PBEsol+D3 run on luzonite AlGa3As4 (P-43m) finished: bulk modulus = 73 GPa
r2SCAN meta-GGA run on ordered In0.5Al0.5Bi (Amm2) finished: bulk modulus = 41 GPa
EAM (force field) run on MgAg2 (Fd-3m) finished: bulk modulus = 79 GPa
DFT (PBEsol) run on Ag2In2TeSe3 (Fmm2) finished: bulk modulus = 51 GPa
MACE-MPA-0 (machine-learned potential) run on MnNiF4 (Cmmm) finished: bulk modulus = 103 GPa
PET-MAD-S 1.6+D3(BJ) (machine-learned potential) run on ordered RbBr0.5I0.5 (P4/mmm), at the lattice parameters of Cs2BrI finished: bulk modulus = 8 GPa
DFT (PBEsol) run on ordered Hf0.5Zr0.5N (P4/mmm) finished: bulk modulus = 278 GPa
PET-OMAD-S (machine-learned potential) run on Al6P2As3Sb (Cm) finished: bulk modulus = 68 GPa
DFT (PBEsol) run on BaSrHfPbO6 (P42/mmc) finished: bulk modulus = 146 GPa
PET-OMat-S (machine-learned potential) run on Mn3PtN (P-4m2) (remark: doubtful) finished: bulk modulus = 162 GPa
DFT (PBEsol) run on BiFeO3 (R3c), under 5 GPa finished: bulk modulus = 142 GPa; vs expt.: BiFeO3 (R3c) at ambient pressure: bulk modulus = 100 GPa (powder, synchrotron XRD in a diamond anvil cell at room temperature)
r2SCAN meta-GGA run on Sn3S2Se (P-3m1), on the lattice of Pb3S2Se finished: bulk modulus = 39 GPa
MEAM (force field) run on Mn2Ni (I4/mmm) (remark: not the ground state) finished: bulk modulus = 148 GPa
PET-OMat-S (machine-learned potential) run on ordered Si0.5Sn0.5 (P-6m2) finished: bulk modulus = 53 GPa
GFN1-xTB (tight binding) run on simple cubic Ge (Pm-3m) finished: bulk modulus = 100 GPa; vs expt.: Ge (phase not stated): bulk modulus = 75.4 GPa (273 K, cubic, from single-crystal elastic constants)
DFT-LDA run on litharge (PbO) finished: bulk modulus = 33 GPa; vs expt.: bulk modulus = 23.1 GPa (powder, high-pressure X-ray diffraction)
PET-OMat-S (machine-learned potential) run on simple cubic Se (Pm-3m) finished: bulk modulus = 56 GPa; vs expt.: Se (hexagonal, P3121): bulk modulus = 9.1 GPa (298 K)
CHGNet 0.3.0 (machine-learned potential) run on AgZn (Pm-3m), at the lattice parameters of CuZn finished: bulk modulus = 310 GPa
DFT (PBEsol) run on CrVCN (P4/mmm) finished: bulk modulus = 295 GPa
MACE-MPA-0 (machine-learned potential) run on B3PAsSb (Imm2) finished: bulk modulus = 155 GPa
DFT (PBEsol) run on Cu2O (Pn-3m) finished: bulk modulus = 130 GPa; vs expt.: bulk modulus = 111.96 GPa (298 K, adiabatic)
PW91 run on wurtzite GaP (P63mc) finished: bulk modulus = 75 GPa; vs expt.: GaP (cubic, F-43m): bulk modulus = 89 GPa
r2SCAN meta-GGA run on GeSi3 (P-4m2) finished: bulk modulus = 91 GPa
PBE+D3(BJ) run on MgZnCl4 (C2/m) finished: bulk modulus = 23 GPa